At the DFT-PBE level, Zn3S4 in Fd-3m, cubic shows a density of states N(E) averaged over approximately EF ± 0.4 eV of 0.721 states/eV per atom.
According to DFT-r2SCAN, Ta5HfN6 in P-62m, hexagonal has a density of states N(E) averaged over approximately EF ± 0.4 eV of 0.131 states/eV per atom.
As measured, TiFe2 (P63/mmc) has an ordered moment of 1.4 μB (for Fe, the largest, on the 6h site, at 4 K). According to WC, C14 Laves phase TiFe2 in P6_3/mmc, hexagonal has a density of states N(E) averaged over approximately EF ± 0.4 eV of 1.293 states/eV per atom, a spin polarization P close to the Fermi level of -10.05 % and a maximum site-projected spin moment of 0.877 μ_B.
At the rev-vdW-DF2 level, IrNi3Si8 in R-3m, rhombohedral (+2.4% (0001) biaxial strain) shows a density of states N(E) averaged over approximately EF ± 0.4 eV of 0.291 states/eV per atom.